| Formula | Space group | Method | Remark | Result | experiment |
|---|---|---|---|---|---|
| Li2PdSi | P42/mmc | phonons alone in r2SCAN, at 300 K | - | r2SCAN electron mean free path at 300 K, including any spin-orbit correction 19.7 nm; phonon-limited electrical resistivity at 300 K 12.07 micro-ohm cm | - |
| Ti2B2C | R-3m | phonons alone in r2SCAN, at 300 K | - | r2SCAN electron mean free path at 300 K, including any spin-orbit correction 29.4 nm; phonon-limited electrical resistivity at 300 K 8.51 micro-ohm cm | - |
| YNbB4 | Pbam | phonons alone in r2SCAN, at 300 K | - | r2SCAN electron mean free path at 300 K, including any spin-orbit correction 12.0 nm; phonon contribution to the electrical resistivity at 300 K at the r2SCAN level, with any spin-orbit coupling (SOC) correction included 44.82 micro-ohm cm | - |
| Ir2B | P63/mmc | the Boltzmann equation for a metal (on r2SCAN's electron-phonon coupling, with PBEsol's spin-orbit correction) | - | r2SCAN electron mean free path at 300 K, including any spin-orbit correction 4.6 nm; phonon-limited electrical resistivity at 300 K 15.08 micro-ohm cm; electrical resistivity of a square nanowire 8 nm wide at 300 K (r2SCAN, with any SOC correction) 15.8 micro-ohm cm; r2SCAN Drude scattering time τ of electrons at 300 K, including any SOC correction 6.3 fs; resistivity along the most resistive direction divided by that along the least resistive (r²SCAN, any spin-orbit correction included) 2.22; electrical resistivity due to phonon scattering at 300 K in the direction of highest conductivity (r²SCAN plus any spin-orbit coupling correction) 12.32 micro-ohm cm | - |
| MgZrH4 | R-3m | phonons alone in r2SCAN, at 300 K | - | r2SCAN electron mean free path at 300 K, including any spin-orbit correction 11.0 nm; phonon contribution to the electrical resistivity at 300 K at the r2SCAN level, with any spin-orbit coupling (SOC) correction included 19.74 micro-ohm cm | - |
| La5PdSe4 | I4/mmm | phonons alone in r2SCAN, at 300 K | - | r2SCAN electron mean free path at 300 K, including any spin-orbit correction 4.3 nm; phonon contribution to the electrical resistivity at 300 K at the r2SCAN level, with any spin-orbit coupling (SOC) correction included 61.98 micro-ohm cm | - |
| hexagonal tungsten carbide | - | the Boltzmann equation for a metal (on r2SCAN's electron-phonon coupling, with PBEsol's spin-orbit correction) | - | r2SCAN electron mean free path at 300 K, including any spin-orbit correction 23.6 nm; phonon-limited electrical resistivity at 300 K 15.07 micro-ohm cm; electrical resistivity of a square nanowire 8 nm wide at 300 K (r2SCAN, with any SOC correction) 44.6 micro-ohm cm; r2SCAN Drude scattering time τ of electrons at 300 K, including any SOC correction 39.5 fs; resistivity along the most resistive direction divided by that along the least resistive (r²SCAN, any spin-orbit correction included) 1.07; electrical resistivity due to phonon scattering at 300 K in the direction of highest conductivity (r²SCAN plus any spin-orbit coupling correction) 14.41 micro-ohm cm | resistivity = 20 μΩ cm (hexagonal, 293 K) |
| Rb4O | P2/c | phonons alone in r2SCAN, at 300 K | relaxed again to a volume 9% larger than its try's | r2SCAN electron mean free path at 300 K, including any spin-orbit correction 27.0 nm; phonon contribution to the electrical resistivity at 300 K at the r2SCAN level, with any spin-orbit coupling (SOC) correction included 18.96 micro-ohm cm | - |
| Cu7Al | Fm-3m | phonons alone in r2SCAN, at 300 K | - | r2SCAN electron mean free path at 300 K, including any spin-orbit correction 24.3 nm; phonon-limited electrical resistivity at 300 K 3.53 micro-ohm cm | - |
| V4C3 | Cmmm | phonons alone in r2SCAN, at 300 K | - | r2SCAN electron mean free path at 300 K, including any spin-orbit correction 4.0 nm; phonon contribution to the electrical resistivity at 300 K at the r2SCAN level, with any spin-orbit coupling (SOC) correction included 29.63 micro-ohm cm | - |
| Sc5SiTe5 | C2/m | the Boltzmann equation for a metal (on r2SCAN's electron-phonon coupling, with PBEsol's spin-orbit correction) | - | r2SCAN electron mean free path at 300 K, including any spin-orbit correction 10.0 nm; phonon contribution to the electrical resistivity at 300 K at the r2SCAN level, with any spin-orbit coupling (SOC) correction included 38.49 micro-ohm cm; electrical resistivity of a square nanowire 8 nm wide at 300 K (r2SCAN, with any SOC correction) 55.7 micro-ohm cm; r2SCAN Drude scattering time τ of electrons at 300 K, including any SOC correction 20.3 fs; resistivity along the most resistive direction divided by that along the least resistive (r²SCAN, any spin-orbit correction included) 1.24; electrical resistivity due to phonon scattering at 300 K in the direction of highest conductivity (r²SCAN plus any spin-orbit coupling correction) 34.52 micro-ohm cm | - |
| OsIr3Al4 | P4/mmm | the Boltzmann equation for a metal (on r2SCAN's electron-phonon coupling, with PBEsol's spin-orbit correction) | - | r2SCAN electron mean free path at 300 K, including any spin-orbit correction 48.5 nm; phonon contribution to the electrical resistivity at 300 K at the r2SCAN level, with any spin-orbit coupling (SOC) correction included 3.70 micro-ohm cm; electrical resistivity of a square nanowire 8 nm wide at 300 K (r2SCAN, with any SOC correction) 21.9 micro-ohm cm; r2SCAN Drude scattering time τ of electrons at 300 K, including any SOC correction 48.1 fs; resistivity along the most resistive direction divided by that along the least resistive (r²SCAN, any spin-orbit correction included) 1.01; electrical resistivity due to phonon scattering at 300 K in the direction of highest conductivity (r²SCAN plus any spin-orbit coupling correction) 3.67 micro-ohm cm | - |
| Na4Pd2O | Pmma | phonons alone in r2SCAN, at 300 K | - | r2SCAN electron mean free path at 300 K, including any spin-orbit correction 19.4 nm; phonon contribution to the electrical resistivity at 300 K at the r2SCAN level, with any spin-orbit coupling (SOC) correction included 13.92 micro-ohm cm | - |
| BaMg4Ag | Pmma | phonons alone in r2SCAN, at 300 K | - | r2SCAN electron mean free path at 300 K, including any spin-orbit correction 6.4 nm; phonon contribution to the electrical resistivity at 300 K at the r2SCAN level, with any spin-orbit coupling (SOC) correction included 30.25 micro-ohm cm | - |
| Ca2Cu | Pnma | phonons alone in r2SCAN, at 300 K | - | r2SCAN electron mean free path at 300 K, including any spin-orbit correction 13.1 nm; phonon-limited electrical resistivity at 300 K 16.70 micro-ohm cm | - |
| Ag2Al7 | P-31m | phonons alone in r2SCAN, at 300 K | - | r2SCAN electron mean free path at 300 K, including any spin-orbit correction 13.8 nm; phonon contribution to the electrical resistivity at 300 K at the r2SCAN level, with any spin-orbit coupling (SOC) correction included 6.66 micro-ohm cm | - |
| Sc3S4 | I4/mmm | phonons alone in r2SCAN, at 300 K | - | r2SCAN electron mean free path at 300 K, including any spin-orbit correction 9.1 nm; phonon-limited electrical resistivity at 300 K 26.05 micro-ohm cm | - |
| La2SiAs | Cmcm | phonons alone in r2SCAN, at 300 K | - | r2SCAN electron mean free path at 300 K, including any spin-orbit correction 5.5 nm; phonon contribution to the electrical resistivity at 300 K at the r2SCAN level, with any spin-orbit coupling (SOC) correction included 68.99 micro-ohm cm | - |
| Sc2ZnB6 | Cmmm | phonons alone in r2SCAN, at 300 K | - | r2SCAN electron mean free path at 300 K, including any spin-orbit correction 13.6 nm; phonon-limited electrical resistivity at 300 K 14.87 micro-ohm cm | - |
| Ti4C3N | R-3m | phonons alone in r2SCAN, at 300 K | - | r2SCAN electron mean free path at 300 K, including any spin-orbit correction 13.2 nm; phonon contribution to the electrical resistivity at 300 K at the r2SCAN level, with any spin-orbit coupling (SOC) correction included 13.83 micro-ohm cm | - |
| Co3SnGe2 | P-62m | the Boltzmann equation for a metal (on r2SCAN's electron-phonon coupling, with PBEsol's spin-orbit correction) | - | r2SCAN electron mean free path at 300 K, including any spin-orbit correction 15.7 nm; phonon-limited electrical resistivity at 300 K 8.53 micro-ohm cm; electrical resistivity of a square nanowire 8 nm wide at 300 K (r2SCAN, with any SOC correction) 5.2 micro-ohm cm; r2SCAN Drude scattering time τ of electrons at 300 K, including any SOC correction 28.6 fs; resistivity along the most resistive direction divided by that along the least resistive (r²SCAN, any spin-orbit correction included) 20.12; electrical resistivity due to phonon scattering at 300 K in the direction of highest conductivity (r²SCAN plus any spin-orbit coupling correction) 3.13 micro-ohm cm | - |
| Al4Si | I4/m | phonons alone in r2SCAN, at 300 K | - | r2SCAN electron mean free path at 300 K, including any spin-orbit correction 11.5 nm; phonon-limited electrical resistivity at 300 K 5.06 micro-ohm cm | - |
| mitrofanovite Pt3Te4 | - | the Boltzmann equation for a metal (on r2SCAN's electron-phonon coupling, with PBEsol's spin-orbit correction) | - | r2SCAN electron mean free path at 300 K, including any spin-orbit correction 10.1 nm; phonon-limited electrical resistivity at 300 K 23.34 micro-ohm cm; electrical resistivity of a square nanowire 8 nm wide at 300 K (r2SCAN, with any SOC correction) 35.6 micro-ohm cm; r2SCAN Drude scattering time τ of electrons at 300 K, including any SOC correction 14.8 fs; resistivity along the most resistive direction divided by that along the least resistive (r²SCAN, any spin-orbit correction included) 3.73; electrical resistivity due to phonon scattering at 300 K in the direction of highest conductivity (r²SCAN plus any spin-orbit coupling correction) 17.64 micro-ohm cm | resistivity = 26 μΩ cm (trigonal layered mitrofanovite, single crystal, in the basal plane, 295 K, four-point probe) |
| BaSrAu3 | Cmcm | the Boltzmann equation for a metal (on r2SCAN's electron-phonon coupling, with PBEsol's spin-orbit correction) | - | r2SCAN electron mean free path at 300 K, including any spin-orbit correction 9.0 nm; phonon contribution to the electrical resistivity at 300 K at the r2SCAN level, with any spin-orbit coupling (SOC) correction included 33.40 micro-ohm cm; electrical resistivity of a square nanowire 8 nm wide at 300 K (r2SCAN, with any SOC correction) 38.0 micro-ohm cm; r2SCAN Drude scattering time τ of electrons at 300 K, including any SOC correction 12.8 fs; resistivity along the most resistive direction divided by that along the least resistive (r²SCAN, any spin-orbit correction included) 1.72; electrical resistivity due to phonon scattering at 300 K in the direction of highest conductivity (r²SCAN plus any spin-orbit coupling correction) 25.63 micro-ohm cm | - |